Calculated properties

crystal, space group, case, lab value, functional, remark, result
CdTe, -, -, volume = 34.01 Å³/atom (diffraction), RPBE, -, cell volume per atom 38 Å^3/atom
monoclinic TiSiN2O, "Cm, #8", -, -, GGA-PBEsol, -, "relative permittivity εr (electronic contribution, averaged over directions) 5.415; zero-frequency electronic refractive index (directional average) 2.327"
trigonal NiCuAl (11-20) surface, "P3m1, #156", 6.7 Å thin film, -, GGA-PBEsol, -, density of states N(E) averaged over approximately EF ± 0.2 eV 0.642 states/eV per atom
Pb3As2O8, C2, -, "Pb3As2O8 (phase not stated): formation enthalpy = -1780.2 kJ/mol (single crystal, 298.15 K)", SevenNet-0 (machine-learned potential), -, formation enthalpy -1.3 eV atom⁻¹
rhombohedral CdMnS2 (11-20) surface, "R3m, #160", 6.1 Å thin film, -, PET-OMat-S (machine-learned potential), not the ground state, γ_surf 0.4 J m-2
Hg2SeTe, Pmc21, -, -, GGA-PBEsol, -, length of lattice vector a 4.479 Å; unit-cell parameter b 7.739 Å; unit-cell edge length c 7.338 Å; theoretical density 7.935 g/cm3; average distance from each atom to its closest neighbor 2.705 Å; minimum atomic pair distance r_min 2.662 Å
TaSnSe4, C2/m, -, -, GGA-PBE, -, calculated band gap Eg 0.0 eV
hexagonal HfTaN2 (11-20) surface, "P-6m2, #187", 7.5 Å thin film, -, GGA-PBEsol, -, average distance from each atom to its closest neighbor 2.108 Å; film thickness (nucleus to nucleus) 6.032 Å; minimum atomic pair distance r_min 2.008 Å
hexagonal TaNb5N6, "P-6m2, #187", "Nb-site Ti (site 2 of 3), doped with 6.67% titanium", -, GGA-PBEsol, -, density of states N(E) averaged over approximately EF ± 0.4 eV 0.217 states/eV per atom
Zr2Ta3C5, C2/m, "Pb substituting for Ta (site 1 of 2), 16.7% Pb", -, GGA-PBEsol, -, length of lattice vector a 10.71 Å; unit-cell parameter b 3.256 Å; unit-cell edge length c 7.948 Å; mean dopant–neighbour distance over the 6 closest atoms 2.398 Å; relative change in volume per atom 4.088 %
rhombohedral Li2ZrMoO6, "R3, #146", -, -, AM05, -, calculated largest Eg near the Fermi energy 2.580 eV; calculated gap between the highest occupied and lowest unoccupied levels 2.580 eV
rhombohedral Cd5SSe2Te2, "R3m, #160", -, -, GGA-PBE, -, calculated band gap Eg 0.0 eV